DFT results

## strontium antimonide Sr<sub>11</sub>Sb<sub>10</sub> (Immm, orthorhombic)
r2SCAN+rVV10 results
volume: 34 Å³/atom
experiment: Sr11Sb10 (I4/mmm): volume 33.36 Å³/atom (130 K, diffraction)

## ruarsite (RuAsS)
r2SCAN+rVV10 results
volume: 16 Å³/atom

## 1T-ZrS2 (P-3m1)
r2SCAN+rVV10 results
volume: 23 Å³/atom

## cesium gold tin selenide CsAuSnSe<sub>3</sub> (C2/m, monoclinic)
r2SCAN+rVV10 results
volume: 33 Å³/atom

## Ca-Cu-Al compound CaCu<sub>3</sub>Al<sub>2</sub> (P6/mmm, hexagonal)
r2SCAN results
volume: 16 Å³/atom

## nickel iridium oxide NiIr<sub>3</sub>O<sub>6</sub> (P2/m, monoclinic)
r2SCAN results
volume: 11 Å³/atom

## PrBi (Fm-3m)
r2SCAN+rVV10 results
volume: 35 Å³/atom

## copper iron oxide CuFeO<sub>3</sub> (R-3, rhombohedral)
HSE06 results
volume: 10 Å³/atom

## ZnBeO2 (I-42d)
r2SCAN+rVV10 results
volume: 9 Å³/atom

## cubic SrVO3 (Pm-3m)
PBEsol results
volume: 11 Å³/atom
experiment: volume 11.32 Å³/atom (diffraction)

## Ta12Al (R-3m)
r2SCAN results
volume: 18 Å³/atom

## MAB phase Mn<sub>2</sub>AlB<sub>2</sub>
r2SCAN results
volume: 10 Å³/atom
experiment: volume 9.35 Å³/atom (diffraction)

## aluminum vanadium oxide Al<sub>2</sub>VO<sub>5</sub> (Cmcm, orthorhombic)
r2SCAN+U+rVV10 results
volume: 10 Å³/atom

## calcium niobium oxide Ca<sub>2</sub>Nb<sub>2</sub>O<sub>7</sub> (P2<sub>1</sub>/c, monoclinic)
r2SCAN results
volume: 16 Å³/atom
experiment: Ca2Nb2O7 (Pna21): volume 12.73 Å³/atom (293 K, diffraction)

## Mg<sub>16</sub>GeC<sub>7</sub> (Fm-3m, cubic)
r2SCANh results
volume: 14 Å³/atom

## Os-Pt compound Os<sub>5</sub>Pt (C2/m, monoclinic)
r2SCAN results
volume: 14 Å³/atom

## Mo<sub>31</sub>PO<sub>48</sub> (R3, rhombohedral)
r2SCAN+U results
volume: 12 Å³/atom

## NaSc3(H2PO3)6(HPO3)2 (No. 2)
r2SCAN results
volume: 12 Å³/atom

## Nb-Ni compound Nb<sub>7</sub>Ni<sub>6</sub> (R-3m, rhombohedral)
r2SCAN results
volume: 14 Å³/atom

## BaCu2GeS4 (P3121)
r2SCAN+rVV10 results
volume: 21 Å³/atom
experiment: BaCu2GeS4 (P31): volume 21.65 Å³/atom (diffraction)

## zirconium niobium telluride ZrNbTe<sub>4</sub> (C2/m, monoclinic)
r2SCAN+D4 results
volume: 29 Å³/atom

## MnP-type PdGe (Pnma)
r2SCAN results
volume: 16 Å³/atom
experiment: volume 15.75 Å³/atom (diffraction)

## Li4Ba3Sn8 (C2/m)
r2SCAN+rVV10 results
volume: 28 Å³/atom

## cesium magnesium iodide CsMgI<sub>3</sub> (P6<sub>3</sub>/mmc, hexagonal)
r2SCAN+rVV10 results
volume: 40 Å³/atom